First-principles data

Q: What does HSE06 give for v_Ga^{0} (site 1 of 2) in V12Ga3Sn (Pmmm) (32-atom cell, from the pure elements) (remark: doubtful: it includes the strain energy of another functional's geometry)?
A: The defect formation energy is 3.92 eV.

Q: What does r2SCAN give for TiS (P63/mmc)?
A: The a-axis lattice constant is 3.268 Å, the c-axis lattice parameter is 6.428 Å, the mass per unit volume is 4.466 g/cc, the mean NN distance is 2.478 Å and the average distance d_avg from Ti to the 6 nearest atoms is 2.478 Å.
In the lab, it shows a = 3.299, c = 6.38 Å (diffraction) and a density of 4.46 g/cm³.

Q: What does r2SCAN give for a neutral Ni vacancy in Rh3Ni2 (I4/mmm) (25-atom cell, Ni-rich)?
A: The defect formation energy is 1.47 eV.

Q: What does PBEsol+DMFT give for the (0001) surface plane of Fe9PtPd2 (P-3m1) (12.7 Å film)?
A: The theoretical band gap is 0.00 eV.